Computed values

SrCaRhGa, slab cut parallel to the (11-20) plane, ca. 11 Å thick, in the ordered crystal's own setting, outermost Ga sites occupied by In by BEEF-vdW => work function 3.36 eV
LaPdIn4 (Cmcm), (110) surface, 8.8 Å thick film by DFT (r2SCAN) => work function 3.60 eV
Fe2Pt2Ni5, slab cut parallel to the (100) plane, ca. 12 Å thick, in the ordered crystal's own setting, outermost Ni sites occupied by Co by DFT (r2SCAN) => work function 4.80 eV
BaYIn2 (P4/mmm), (110) surface, 11.0 Å thick film by DFT (LDA) => work function 3.28 eV
Zr3PdAu2Zn3 (P-62m), (10-10) surface, 6.4 Å thick film by hybrid DFT (HSE06) => work function 4.11 eV
BaGaAl (P-6m2), (11-20) surface, 13.3 Å thick film by DFT (r2SCAN) => work function 3.16 eV
Ni5Ge, slab cut parallel to the (100) plane, film thickness ~11 Å by HISS (remark: doubtful) => work function 3.81 eV
Ta5RhPt4 (P4/mmm), (101) surface, 11.1 Å thick film by mBEEF => work function 4.64 eV
hexagonal Laves phase Be2Re, (10-10) surface, 11.3 Å thick film by DFT (PBEsol) => work function 4.65 eV
Au4Cu3 (I4/mmm), (100) surface, 4.4 Å film by r2SCAN+SOC => work function 4.72 eV
Ca5Ag (P4/mmm), (110) surface, 8.0 Å film by HISS => work function 2.82 eV
Ti2MoGe2 (P4/mbm), (101) surface, 12.3 Å film by HSE12 => work function 4.00 eV
V3WRu2, slab cut parallel to the (010) plane, t_film ≈ 13 Å, surface ∥ parent {110}_cubic, outermost Ru → Mn by DFT (r2SCAN) => work function 4.83 eV
Hf5RuRh4 (P4/mmm), (110) surface, 7.0 Å thick film by hybrid DFT (HSE06) => work function 4.20 eV
B1 TaC, (001) surface, 6.7 Å thick film by r2SCAN+rVV10 => work function 3.55 eV [observed: work function 4.3 eV ((001) face, experiment quoted from Aizawa)]
CoPTe (P21/c), (110) surface, 12.2 Å thick film by OFR2 => work function 4.49 eV
MoSn5 (I4/mcm), (100) surface, 3.6 Å film by HSEsol => work function 4.52 eV
Nb2W8Mo (C2/m), (100) surface, 15.6 Å thick film by hybrid DFT (HSE06) => work function 3.79 eV
Fe4NiAl5 (P4/mmm), (110) surface, 8.1 Å film by hybrid DFT (HSE06) (remark: doubtful) => work function 4.56 eV
LaPdSb2 (P4/nmm), (100) surface, 4.5 Å thick film by HISS+SOC => work function 4.20 eV
Ta2Nb2Ru (I4/mmm), (110) surface, 6.8 Å thick film by r2SCAN+rVV10 => work function 4.59 eV
Cu2Bi2O2SSe (P4mm), freestanding sheet, layer count 2 by rVV10 (remark: doubtful) => work function 6.08 eV
YPSe4, Si_P in a sheet, 1 out of 6 by DFT (PBEsol) (remark: doubtful) => work function 5.98 eV
Mg2Ir3Zn6 (C2/m), (100) surface, 8.6 Å thick film by hybrid DFT (HSE06) => work function 3.93 eV
Ca2AuGa (P4/mmm), (110) surface, 7.6 Å thick film by DFT (r2SCAN) => work function 3.25 eV
La4Pd2Ag5 (P2/m), (100) surface, 22.1 Å film by HISS => work function 3.43 eV
Hf6AgSb2 (P-62m), (10-10) surface, 13.3 Å thick film by hybrid DFT (HSE06) => work function 4.02 eV
Pt2PdNi4 (R3m), (11-20) surface, 5.3 Å thick film by DFT (PBEsol) => work function 4.97 eV
CoPt3 (R-3m), (11-20) surface, 5.4 Å film by hybrid DFT (HSE06) => work function 5.18 eV
Zr3NbBi, slab cut parallel to the (001) plane, ca. 11 Å thick, in the ordered crystal's own setting, outermost Bi sites occupied by As by DFT (r2SCAN) => work function 3.77 eV
AlSb (Cm), (010) surface, 9.6 Å thick film by HISS => work function 4.49 eV [observed: AlSb (zincblende, F-43m): work function 4.86 eV]
Sr4Sb2N, slab cut parallel to the (100) plane, ca. 10 Å thick, in the ordered crystal's own setting, outermost Sb sites occupied by P by DFT (PBEsol) => work function 3.13 eV